DFT results

Gd2Mo3O12 in C2/c by r²SCAN+U+rVV10, at 300 K with vibrations → finite-temperature volume V at 300 K (r²SCAN+U, vibrations included) 13.65 A^3/atom [experimental value: volume 13.74 Å³/atom (300 K, diffraction)]